Calculated properties

CoRh in P-6m2, substitutional Ni on the Co site, 5.56% Ni doping, +2% biaxial strain in the (0001) plane by DFT (PBEsol) → mean density of states in a window of roughly ±0.4 eV centred on EF 1.252 states/eV per atom, spin polarization near the Fermi level -8.73 %, total spin moment ms of the cell 42.78 μB, maximum site-projected spin moment 1.939 μB
Ga2Al3InN6 in Pm by TPSS → theoretical band gap 1.8 eV
GaInAsSb in P3m1, substitutional Si on the As site, 1 of 9 replaced by DFT (PBE) (remark: doubtful: it includes the strain energy of another functional's geometry) → energy of substitution 0.7 eV
1T-platinum ditelluride, substitutional Bi on the Te site, 1 of 18 replaced by SCAN → mean density of states in a window of roughly ±0.4 eV centred on EF 0.340 states/eV per atom
ZrSiC2 in P63mc by DFT (PBE) (remark: without LO-TO splitting) → highest Γ-point phonon frequency 808 cm⁻¹
zircon-type hafnium silicate, (110) facet, 7.0 Å thin film by DFT (PBEsol) → E_vac − E_CBM 3.8 eV
rhombohedral tungsten disulfide, isolated sheet, thickness of 2 layers by HSE06@PBE → theoretical band gap 1.9 eV [experiment: WS2 (R3m): optical gap 2.02 eV (film, 1 layer, photoluminescence band centre)]
ZnTeO4 in Pnma, (100) facet, 4.9 Å thin film by DFT (PBE) → surface energy σ 1.3 J/m^2